Calculated properties

Formula; Symmetry; Case; Theory; Volume [Å³/atom]; observed
CBr₂Se₄; Pna2₁, no. 33; -; rVV10; 27.0; volume 26.82 Å³/atom (diffraction)
Mo₃Ru₂; R-3m, no. 166; -; GGA-PBEsol; 14.7; -
CaPb2Te3; P-3m1; -; PET-OMAD-S (machine-learned potential); 33.0; -
C11b Cr₂Al; I4/mmm, no. 139; -; r2SCAN+rVV10; 12.3; -
PbGeAs₂; I-42d, no. 122; under an applied pressure of 1 GPa; GGA-PBEsol; 24.7; -
Ti₃PtS₈; R-3m, no. 166; under an applied pressure of 3 GPa; r2SCAN+D3(BJ); 18.3; -
tantalum(II) oxide (TaO); P4/nmm, no. 129; -; PET-OMat-S (machine-learned potential); 11.6; TaO (Fm-3m): volume 10.50 Å³/atom (diffraction)
TiAl2; Cmmm; -; MACE-MPA-0 (machine-learned potential); 15.8; volume 16.09 Å³/atom (diffraction)
silver gallium ditelluride (AgGaTe₂); F-43m, no. 216; -; PET-OMAD-S (machine-learned potential); 30.6; AgGaTe2 (I-42d): volume 29.51 Å³/atom (diffraction)
hexagonal zinc telluride; P6₃mc, no. 186; -; Stillinger-Weber (force field); 28.4; volume 27.59 Å³/atom (diffraction)
NaK5P2; P3m1; -; GGA-PBEsol; 32.4; -
TiZnAl; P6₃/mmc, no. 194; uniaxial strain ∥ [1-100]: -1%; GGA-PBEsol; 15.0; -
Ag₉Cu; C2/m, no. 12; under an applied pressure of 4 GPa; r²SCAN; 16.2; -
Mg₃AuAg₂; P4/mmm, no. 123; -; GGA-PBEsol; 17.5; -
Au2SnBi; Amm2; -; PET-MAD-S 1.6 (machine-learned potential); 24.2; -
CoPd; R-3m, no. 166; under an applied pressure of 10 GPa; SevenNet-0 (machine-learned potential); 12.8; -
KCaSbBr2Cl4; C2; -; r²SCAN; 33.5; -
WMoGeSi₃; P4mm, no. 99; (001) biaxial strain, ε = +2.25%; optB88-vdW; 14.8; -
HgGa₄As₄Se; R3m, no. 160; uniaxial strain ∥ [1-100]: +2.4%; GGA-PBEsol; 24.0; -
MgCu₂SnTe₄; Amm2, no. 38; -; r²SCAN; 30.0; -
CrAs2; P63/mmc; -; MS2; 16.7; -
AgTlMnTe₂; F222, no. 22; under an applied pressure of 0.5 GPa; GGA-PBEsol; 26.3; -
Sc₂CoAs; Amm2, no. 38; (010) biaxial strain, ε = +2.4%; MACE-MPA-0 (machine-learned potential); 17.9; -
Hf2VC2N; Imm2; -; HSE; 11.1; -
BaAlTe₂F; P4/mmm, no. 123; -; GGA-PBEsol; 25.4; -
PdAuAl₂; P-3m1, no. 164; -; GGA-PBEsol; 17.2; -
ZrMnIrGe; F-43m; -; r²SCAN; 14.9; -
FePt₅; C2/m, no. 12; (100) biaxial strain, ε = -2%; PET-OMat-S (machine-learned potential); 14.7; -
Sc2Au; I4/mmm; -; PET-OMat-S (machine-learned potential); 21.6; -
Ba₂Al₂O₅; P4/mmm, no. 123; -; HSE; 13.2; -
SnGe; Pmma; -; GFN1-xTB (tight binding); 28.3; -
NiAlPb; F-43m, no. 216; -; HSEsol; 17.7; -